First-principles data

According to r²SCAN+rVV10, Mo7Tc2Pb (P4/nmm) has a formation energy from the elements of 0.1 eV per atom.
According to r2SCAN, a (1 1 4)-oriented surface of Ga2Zr (No. 141) has a surface energy σ of 1.5 J/m2.
According to r2SCAN, the (100) surface of SnWO4 (Pnma) (remark: perhaps lowered by a distortion) has a surface energy σ of 0.2 J/m2.
At the HSE06 level, tetragonal zircon bismuth orthovanadate (No. 141) shows a total magnetic moment per atom of 0.0 μ_B/atom.
According to r2SCAN, Al2Ca3Ge3O12 garnet has a formation energy from the elements of -2.8 eV per atom.
At the r²SCANh level, Ba4Ni3CrP8O28 (No. 1) shows a r2SCANh band gap of 1.96 eV.
According to the study of adsorption in HSE06 (starting from r²SCAN+rVV10's structures), the (110) surface of LiAgMg2Pd(PO4)2(SO4) (C2/c) (slab: large) has a CO adsorption energy (HSE06) of -0.95 eV.
At the r2SCAN level, scandium aluminate perovskite (gap: G0W0, wavelength: 193, thickness: 500) shows a calculated Kane energy at the minimum direct band gap of 0.00 eV.
According to r2SCAN, skutterudite Rh2Ge3Se3 has a density ρ of 6.92 g/cm³, a ΔE vs. competing phases of -57 meV atom⁻¹ and a cohesion energy of 4.31 eV per atom. Experiment gives RhGe1.5Se1.5 (alloy, trigonal, R-3) a density of 7.04 g/cm³ (calculated from X-ray cell).
According to HSE06 with spin-orbit coupling, InSrI2F (No. 129) has a calculated energy gap of 2.2 eV.
According to r2SCAN, TiGeO4 (No. 13) has a density ρ of 5.27 g/cm³, a ΔE vs. competing phases of 30 meV atom⁻¹ and a cohesion energy of 5.86 eV per atom.
According to r2SCAN, cubic aluminum nitride (No. 216) has a G of 134 GPa and an elastic modulus (E) of 331 GPa. Measurements on AlN (P63mc) find a shear modulus of 137 GPa (ceramic, 298 K, hot-pressed) and a Young's modulus of 300 GPa (technical ceramic, density 3.0 g/cm3).
According to r2SCAN, TiMnN2 (No. 33) has a formation energy from the elements of -1.2 eV per atom.
At the r2SCAN level, Ba3Te2O9 (No. 194) shows a V/N of 16 Å3/atom. When it is measured, the volume is 15.19 Å³/atom (diffraction).
At the r2SCAN level, Al4Co2LaCa (No. 11) shows a density ρ of 4.47 g/cm³, a cohesion energy of 4.10 eV per atom and an electronic DOS g(E_F) of 0.454 per eV per atom.
At the HSE06 level, SnAl2MgN4 (No. 7) shows a calculated energy gap of 3.5 eV.
According to r²SCAN+rVV10, AlInTe2 (No. 15) has a total magnetic moment per atom of 0.0 μ_B/atom.
At the r2SCAN level, Ti3GeSi5 (No. 5) shows a G of 124 GPa and an elastic modulus (E) of 290 GPa.
According to r²SCAN+rVV10, Zr4CsN5 (No. 194) has a G of 91 GPa and an elastic modulus (E) of 231 GPa.
At the r2SCAN level, the (10-12) surface of hP16-WB3 (P63/mmc) shows a surface energy σ of 3.2 J/m2.
According to r2SCAN, a (0 1 0)-oriented surface of Sn3Fe2Mn (No. 65) has a workfunction of 4.4 eV.
According to r²SCAN+U, ScCu2O4 (No. 15) has a density ρ of 5.66 g/cm³ and a ΔE vs. competing phases of 33 meV atom⁻¹.
At the r²SCAN+U level, vanadium dioxide(M1) (No. 14) shows a η_OER of 1.52 V, a reaction free energy of the OH* → O* step of 0.73 eV, a free energy of adsorption ΔG_ads of OH of 0.86 eV and an absolute deviation of the OH* → O* reaction free energy from 1.6 eV of 0.87 eV.
At the r2SCAN level, a (0001)-oriented surface of Cu2Ni3 (No. 166) (remark: on (0001), next to Cu) shows an energy barrier for H2O dissociation from the molecularly adsorbed state (r²SCAN) of 1.26 eV, a dissociative adsorption barrier of gas-phase H2O (r2SCAN) of 1.00 eV, an energy of dissociatively adsorbed H2O with adjacent fragments, using the r²SCAN functional of 0.12 eV and a transition-state energy E_TS for dissociative adsorption of H2O (r²SCAN) of 1.00 eV.